First-principles data

Crystal & Symmetry & Case & Method & Remark & Result & measured \\
\hline
orthorhombic CO$_{2}$ (carbon dioxide) & Pbcn & - & r2SCAN+rVV10 & - & c-axis length 5.651 Å; density 1.771 g/cm³; average nearest-neighbor distance 1.161 Å; minimum distance from C to any other atom 1.161 Å & CO2 (solid, Pa-3): density = 1.56 g/cm³ (solid) \\
C7H7BrN2S & P-1 & at 1 GPa & r2SCAN+D3(BJ) & - & volume per atom 10.8 Å3/atom & C7H7BrN2S (P-1) at ambient pressure: volume = 11.90 Å³/atom (100 K, diffraction) \\
monoclinic Mg$_{4}$Zn$_{3}$CdSe$_{8}$ & C2 & +1.5% uniaxial strain along [001] & r2SCAN & - & volume per atom 25.3 Å3/atom & - \\
monoclinic Ge$_{2}$Sn$_{7}$C$_{3}$ & Cm & - & optB88-vdW & doubtful: it includes the strain energy of another functional's geometry & heat of formation 0.55 eV atom⁻¹ & - \\
Ba2LaO6Ru & P-1 & - & optB88-vdW & - & net spin moment 0.30 Bohr magnetons per atom & - \\
orthorhombic Ti$_{3}$V$_{2}$Co$_{3}$ & Immm & - & MACE-MPA-0 (machine-learned potential) & - & min. optical phonon freq. at Γ (imag. as negative) 94.85 cm-1 & - \\
C6H6N2OSe2 & P21 & on the lattice of C6H6N2OS2 & r2SCAN+D3(BJ) & - & average nearest-neighbor distance 1.254 Å; average nearest-neighbor distance at the 2-coordinate Se site 1.771 Å & - \\
cubic NbCu$_{2}$Al & Fm-3m & - & PET-OMat-S (machine-learned potential) & - & min. optical phonon freq. at Γ (imag. as negative) 152.1 cm-1 & - \\
tetragonal Ba$_{2}$TiSnS$_{6}$ & P4mm & -2.4% biaxial strain in the (001) plane, other dimensions held & r2SCAN & - & average nearest-neighbor distance 2.500 Å; shortest bond length from Ti to its first coordination sphere 2.200 Å; first-shell Ti bond distance (max.) 2.382 Å & - \\
monoclinic In$_{2}$Si$_{2}$O$_{7}$ (indium disilicate) & C2/m & at 3 GPa & r2SCAN & - & electron effective mass 0.38 mₑ & - \\
monoclinic Y$_{3}$Ru$_{2}$Zn$_{4}$ & C2/m & +3% biaxial strain in the (001) plane & PBEsol & - & mean density of states in a window of roughly ±0.2 eV centred on E$_{F}$ 0.596 states/eV per atom; energy relative to the unstrained structure 12.94 meV atom⁻¹; ⟨σ$_{∥}$⟩ (tension positive) 3.725 GPa & - \\
orthorhombic HfIrAu & Cmcm & - & PBEsol & - & min. optical phonon freq. at Γ (imag. as negative) 48.37 cm-1 & - \\
trigonal V$_{3}$S$_{2}$Se$_{4}$ & P3m1 & on the lattice of Mo3S2Se4 & HSE06+D3(BJ) & - & net spin moment 0.33 Bohr magnetons per atom & - \\
monoclinic BeAs$_{2}$ & C2/c & at 12 GPa & revPBE0 & - & calculated VBM–CBM gap 1.65 eV & - \\
epsilon-nickel nitride & - & - & rev-vdW-DF2 & - & mean density of states in a window of roughly ±0.2 eV centred on E$_{F}$ 0.604 states/eV per atom & - \\
tetragonal AgGaTe$_{2}$ (silver gallium telluride) & I-42d & +0.5% biaxial strain in the (001) plane & PBEsol & - & volume per atom 29.9 Å3/atom & unstrained AgGaTe2 (I-42d): volume = 29.51 Å³/atom (diffraction) \\
NbCo3NiAg & Cm & Cm order with 42% unlike pairs & optPBE-vdW & doubtful: it includes the strain energy of another functional's geometry & relative energy vs. R3m ordering 2.130 meV atom⁻¹ & - \\
Zr2Nb4TaMoGe4 & I4mm & - & HSE06 & - & heat of formation -0.52 eV atom⁻¹ & - \\
cubic Ag$_{7}$Ge & Fm-3m & +1% biaxial strain in the (001) plane & PET-OMAD-S (machine-learned potential) & - & energy relative to the unstrained structure 0.816 meV atom⁻¹; ⟨σ$_{∥}$⟩ (tension positive) 0.775 GPa & - \\
BaCa2Sc4O9 & R-3m & - & r2SCAN & - & electron effective mass 0.69 mₑ & - \\
HfTiGe2O8 & C2/m & on the lattice of HfSnGe2O8 & r2SCAN & - & calculated E$_{g}$^dir 1.781 eV & - \\
ZrRuCoGa & F-43m & - & PBEsol & - & incompressibility 202 GPa & - \\
β-calcium nitride & - & - & r2SCANh & - & calculated VBM–CBM gap 1.75 eV & Ca3N2 (α, anti-bixbyite, Ia-3): band gap = 1.55 eV \\
Ti2GaC & R3m & -1% uniaxial strain along [1-100] & r2SCAN & - & lattice parameter a 3.038 Å; c-axis length 20.22 Å; density 5.438 g/cm³; average nearest-neighbor distance 2.274 Å; shortest bond length from Ti to its first coordination sphere 2.080 Å; first-shell Ti bond distance (max.) 2.118 Å & - \\